{"compound": "In1 Pd2 Ti2", "system": "film, in (100) orientation,, about 11 Å thick (on the ordered crystal's own axes)", "method": "PBEsol", "remark": "doubtful: the cells may be in different spin or electronic states, so their differences needn't come from the stated change", "WF [eV]": 3.94}
{"compound": "M-type LuTaO4", "system": "rhenium atom occupying a lutetium lattice site (Re_Lu), 1 in 4", "method": "r2SCAN", "substitutional energy [eV]": 9.88}
{"compound": "tetragonal Cu1 In1 Se8 Ti4", "space_group": "I-4m2, tetragonal", "method": "HSE06", "largest atomic spin magnetic moment [Bohr magnetons]": 0.867}
{"compound": "monoclinic Ga6 S1 Se3 Te2", "space_group": "Cm, monoclinic", "method": "r2SCAN+D3(BJ)", "average layer-to-layer distance [Å]": 7.260}
{"compound": "hexagonal Ce1 Ni1 Zn1", "space_group": "P-62m, hexagonal", "method": "PBEsol", "lattice parameter a [Å]": 6.864, "unit cell dimension c [Å]": 3.845, "ρ [g/cm^3]": 8.389, "mean nearest-neighbour (NN) spacing [Å]": 2.652, "shortest interatomic distance [Å]": 2.506, "experiment": "a = 7.141, c = 3.888 Å"}
{"compound": "triclinic ordered PbS0.5Te0.5", "space_group": "P-1, triclinic", "system": "neutral antisite tellurium on the lead sublattice (Te_Pb) (next to 2 S and 4 Te), 32-atom cell", "method": "LDA", "theoretical E_gap (HOMO-LUMO) [eV]": 0.052}
{"compound": "β-RbCrCl3", "system": "(100) slab, 12.0 Å film", "method": "PBEsol+DMFT", "remark": "not the ground state", "largest long-lived d-shell local moment in the paramagnetic state [Bohr magnetons]": 3.945, "largest equal-time local magnetic moment of any d shell [Bohr magnetons]": 3.996}
{"compound": "tetragonal Cu1 H2 K1", "space_group": "I-42d, tetragonal", "system": "neutral hydrogen monovacancy (V_H), 32-atom cell, from the pure elements", "method": "r2SCAN", "energy of formation [eV]": 1.45}
{"compound": "monoclinic I2 S2 Ti1", "space_group": "C2/m, monoclinic", "method": "HSE06+D3", "theoretical E_gap [eV]": 1.68}
{"compound": "rhombohedral Ba2 Ni2 Rh1", "space_group": "R-3m, rhombohedral", "system": "(11-20) slab, 8.5 Å film", "method": "PBEsol", "theoretical E_gap [eV]": 0.00}
{"compound": "monoclinic Pb1 S2 Sn1", "space_group": "C2/m, monoclinic", "system": "(010) slab, 16.4 Å film", "method": "HISS+SOC", "remark": "doubtful: the cells may differ in a second way, such as a distortion that only some of them made, so their differences needn't come from the stated change", "valence band maximum below the vacuum level [eV]": 4.88}
{"compound": "monoclinic Ag2 O4 Si1 Zn1", "space_group": "Pc, monoclinic", "system": "gold atom occupying a zinc lattice site (Au_Zn), 1 in 4", "method": "r2SCAN", "substitutional energy [eV]": 4.42}
{"compound": "tetragonal Ir3 Si1", "space_group": "I4/mcm, tetragonal", "system": "bismuth atom occupying a silicon lattice site (Bi_Si), 12.5% Bi", "method": "r2SCAN", "remark": "doubtful: the average over energy may be far from the value at the Fermi level itself, and can even change the other way", "DOS within ~0.4 eV of EF [states/eV per atom]": 0.527}
{"compound": "In3Ga2Te5", "space_group": "I4/mmm", "system": "(100) surface, 8.6 Å film", "method": "r2SCAN", "theoretical E_gap [eV]": 0.00}
{"compound": "rhombohedral C2 N2 Nb1 Zr3", "space_group": "R-3m, rhombohedral", "method": "r2SCAN", "V/N [Å^3/atom]": 12.1}
{"compound": "orthorhombic Cd4 S1 Se2 Te1", "space_group": "Pma2, orthorhombic", "method": "HSE06", "lattice parameter a [Å]": 8.751, "cell length b [Å]": 8.754, "unit cell dimension c [Å]": 6.168}